Calculated properties

A bismuth atom occupying a germanium lattice site in ordered Ge1.5Si1.5N4 [R-3m, No. 166] (substituted fraction x = 1/6) was studied in DFT (PBE), where its lattice constant a equals 5.787 Å, its lattice constant c equals 14.21 Å, its mean distance from the doped site to its 6 nearest neighbours equals 2.199 Å and its change in volume per atom equals 5.478 %.

Within DFT (PBEsol), a magnesium atom occupying a thallium lattice site in LiCa2Tl [Fm-3m, No. 225] (substituted fraction x = 1/8) is found to have a lattice constant a of 7.646 Å, a mean distance from the doped site to its 8 nearest neighbours of 3.398 Å and a change in volume per atom of 1.384 %.

An aluminum atom occupying a silicon lattice site in WGeSi [I4mm, No. 107] (substituted fraction x = 1/9) was studied in DFT (PBEsol), where its lattice constant a equals 3.259 Å, its lattice constant c equals 8.043 Å, its mean distance from the doped site to its 10 nearest neighbours equals 2.684 Å and its change in volume per atom equals 0.498 %.

A selenium atom occupying a chlorine lattice site in Mg2PCl [R3m, No. 160] (+1.2% biaxial strain in the (0001) plane (indexed on the ordered cell), 1 in 7) was studied in DFT (PBE), where its lattice constant a equals 4.302 Å, its lattice constant c equals 20.04 Å, its mean distance from the doped site to its 4 nearest neighbours equals 2.621 Å and its change in volume per atom equals 1.819 %.

A bismuth atom occupying a selenium lattice site (site 6 of 6) in ordered Sn0.125Ge0.875Se [Cm, No. 8] (substituted fraction x = 1/16) was studied in r²SCAN+rVV10, where its lattice constant a equals 9.102 Å, its lattice constant b equals 7.724 Å, its lattice constant c equals 11.05 Å, its mean distance from the doped site to its 3 nearest neighbours equals 2.780 Å and its change in volume per atom equals 0.802 %.

Within DFT (PBEsol), HfZr2CN2 [Imm2] is found to have a lattice constant a of 3.235 Å, a lattice constant b of 4.564 Å, a lattice constant c of 9.722 Å, a density of 9.277 g/cm³, a mean distance to the nearest neighbour of 2.274 Å and a shortest distance between two atoms of 2.258 Å.

Within DFT (PBEsol), a palladium atom occupying a cobalt lattice site in CoNiGe2Si2 [R3m, No. 160] (substituted fraction x = 1/4) is found to have a lattice constant a of 3.921 Å, a lattice constant c of 19.21 Å, a mean distance from the doped site to its 8 nearest neighbours of 2.489 Å and a change in volume per atom of 3.119 %.

Within DFT (r2SCAN), dyscrasite (Ag3Sb) [Pmm2, No. 25] is found to have a lattice constant a of 3.284 Å, a lattice constant b of 4.692 Å and a lattice constant c of 5.120 Å. Measurements on it find a = 2.979, b = 4.813, c = 5.215 Å (diffraction, on the paper's own axes).

A potassium atom occupying a strontium lattice site in orthorhombic SrH2 (substituted fraction x = 1/8) was studied in DFT (PBEsol), where its lattice constant a equals 5.998 Å, its lattice constant b equals 3.982 Å, its lattice constant c equals 7.105 Å, its mean distance from the doped site to its 9 nearest neighbours equals 2.774 Å and its change in volume per atom equals -1.089 %.

Within DFT (PBE), a carbon atom occupying a nitrogen lattice site in In2NP [P3m1, No. 156] (substituted fraction x = 1/9) is found to have a lattice constant a of 3.855 Å, a lattice constant c of 6.511 Å, a mean distance from the doped site to its 4 nearest neighbours of 2.249 Å and a change in volume per atom of -0.190 %.

Within DFT (PBE), ordered AlP0.25As0.75 [Amm2, No. 38] is found to have a lattice constant a of 4.018 Å, a lattice constant b of 8.032 Å and a lattice constant c of 11.35 Å.

Within DFT (PBE), WC-type MoC is found to have a lattice constant a of 2.918 Å, a lattice constant c of 2.826 Å, a density of 8.603 g/cm³, a mean distance to the nearest neighbour of 2.199 Å and a shortest distance between two atoms of 2.199 Å. Measurements on it find a = 2.898, c = 2.809 Å (γ, x-ray diffraction) and a density of 8.65 g/cm³ (γ, hexagonal).

N substituting for O (site 4 of 6) in MgZnO2 [P3m1] (16.7% N) was studied in DFT (PBEsol), where its lattice constant a equals 3.238 Å, its lattice constant c equals 15.71 Å, its mean distance from the doped site to its 4 nearest neighbours equals 2.000 Å and its change in volume per atom equals 0.212 %.

A mercury atom occupying a copper lattice site in CuZn2InSe4 [I-42m, No. 121] (substituted fraction x = 1/4) was studied in DFT (PBE), where its lattice constant a equals 5.874 Å, its lattice constant c equals 11.77 Å, its mean distance from the doped site to its 4 nearest neighbours equals 2.702 Å and its change in volume per atom equals 3.432 %.

PbSn2SSe2 [P-3m1] was studied in DFT (PBEsol), where its lattice constant a equals 4.182 Å, its lattice constant c equals 10.26 Å, its density equals 6.785 g/cm³, its mean distance to the nearest neighbour equals 2.935 Å and its shortest distance between two atoms equals 2.885 Å.

RhO2 [P42/mnm] was studied in DFT (r2SCAN), where its lattice constant a equals 4.488 Å, its lattice constant c equals 3.092 Å, its density equals 7.193 g/cm³, its mean distance to the nearest neighbour equals 1.947 Å and its shortest distance between two atoms equals 1.947 Å. As measured, RhO2 (P42/mnm) has a = 4.489, c = 3.09 Å (rutile) and a density of 7.2 g/cm³ (tetragonal, 298 K).

NiO [Fm-3m, No. 225] was studied in DFT (PBE) (remark: not the ground state), where its lattice constant a equals 4.213 Å, its density equals 6.635 g/cm³, its mean distance to the nearest neighbour equals 2.106 Å and its shortest distance between two atoms equals 2.106 Å. Measurements on NiO (Fm-3m) find a = 4.177 Å (rock-salt) and a density of 6.809 g/cm³ (bunsenite, X-ray density).

Within DFT (PBEsol), Mg substituting for Ag (next to 2 Ag, 6 Mo and 4 Pt) in WMo3Pt2Ag2 [Pm] (25% Mg) is found to have a lattice constant a of 5.555 Å, a lattice constant b of 4.502 Å, a lattice constant c of 5.588 Å, a mean distance from the doped site to its 12 nearest neighbours of 2.796 Å and a change in volume per atom of 0.215 %.

Pb substituting for Sn (site 6 of 6) in AuCu2Sn3 [Cm] (16.7% Pb) was studied in DFT (PBE), where its lattice constant a equals 12.92 Å, its lattice constant b equals 4.322 Å, its lattice constant c equals 9.133 Å, its mean distance from the doped site to its 6 nearest neighbours equals 2.856 Å and its change in volume per atom equals 1.694 %.

A cobalt atom occupying a lithium lattice site in LiRhO2 [I41/amd, No. 141] (substituted fraction x = 1/8) was studied in DFT (PBE), where its lattice constant a equals 6.090 Å, its lattice constant c equals 8.546 Å, its mean distance from the doped site to its 6 nearest neighbours equals 2.166 Å and its change in volume per atom equals 0.806 %.

BaZrO3 [I4/mcm] was studied in DFT (r2SCAN), where its lattice constant a equals 5.945 Å, its lattice constant c equals 8.412 Å, its density equals 6.178 g/cm³, its mean distance to the nearest neighbour equals 2.267 Å and its shortest distance between two atoms equals 2.103 Å. When BaZrO3 (cubic, Pm-3m) is measured, the density is 6.26 g/cm³ (theoretical density).

Within DFT (PBEsol), HfNb2CN2 [P-3m1, No. 164] is found to have a lattice constant a of 3.142 Å and a lattice constant c of 7.698 Å.

BaSrTi2O6 [P4/mmm] was studied in DFT (PBEsol), where its lattice constant a equals 5.576 Å, its lattice constant c equals 3.937 Å, its density equals 5.653 g/cm³, its mean distance to the nearest neighbour equals 2.131 Å and its mean distance from Ti to its 6 nearest neighbours equals 1.971 Å.

Within DFT (PBE), a manganese atom occupying a cadmium lattice site (site 5 of 6) in Cd3S2Se [P3m1, No. 156] (substituted fraction x = 1/18) is found to have a lattice constant a of 4.235 Å, a lattice constant c of 20.73 Å, a mean distance from the doped site to its 4 nearest neighbours of 2.523 Å and a change in volume per atom of -0.926 %.

Mg6SeSTe4 [C2/m, No. 12] was studied in DFT (PBEsol), where its lattice constant a equals 7.001 Å, its lattice constant b equals 12.18 Å and its lattice constant c equals 6.998 Å.

AgAl5 [C2/m, No. 12] was studied in DFT (PBE), where its lattice constant a equals 14.88 Å, its lattice constant b equals 2.904 Å, its lattice constant c equals 4.908 Å, its density equals 4.018 g/cm³, its mean distance to the nearest neighbour equals 2.837 Å and its β of the conventional cell equals 108.9 °.

Ti5Pd3Si8 [Pm, No. 6] was studied in DFT (PBEsol), where its lattice constant a equals 6.330 Å, its lattice constant b equals 3.723 Å and its lattice constant c equals 9.819 Å.

Within DFT (PBEsol), a nickel atom occupying a cobalt lattice site in fluorite-type CoSi2 (substituted fraction x = 1/8) is found to have a lattice constant a of 5.315 Å, a mean distance from the doped site to its 8 nearest neighbours of 2.326 Å and a change in volume per atom of 0.478 %.

rhombohedral GeSe was studied in DFT (PBE), where its lattice constant a equals 3.977 Å, its lattice constant c equals 10.34 Å, its density equals 5.332 g/cm³, its mean distance to the nearest neighbour equals 2.672 Å and its mean distance from Se to its 3 nearest neighbours equals 2.672 Å. Measurements on GeSe (R3m) find c = 10.01 Å (powder XRD). Measurements on GeSe (orthorhombic, Pnma) find a density of 5.6 g/cm³ (298 K).

A bromine atom occupying a tellurium lattice site in LaTeCl [Pnma, No. 62] (12.5% Br substitution) was studied in DFT (r2SCAN), where its lattice constant a equals 8.028 Å, its lattice constant b equals 4.495 Å, its lattice constant c equals 9.448 Å, its mean distance from the doped site to its 13 nearest neighbours equals 3.589 Å and its change in volume per atom equals -0.843 %.

Within DFT (PBE), ordered Si0.375Ge0.625 [P3m1, No. 156] is found to have a lattice constant a of 3.986 Å and a lattice constant c of 13.07 Å.

CdCl2-type CoCl2 was studied in rev-vdW-DF2, where its lattice constant a equals 3.478 Å, its lattice constant c equals 17.13 Å, its density equals 3.604 g/cm³, its mean distance to the nearest neighbour equals 2.415 Å and its mean spacing of the layers equals 5.712 Å. Experiment gives CoCl2 (R-3m) a = 3.54 Å (CdCl2 type) and a density of 3.36 g/cm³ (hexagonal, 298 K).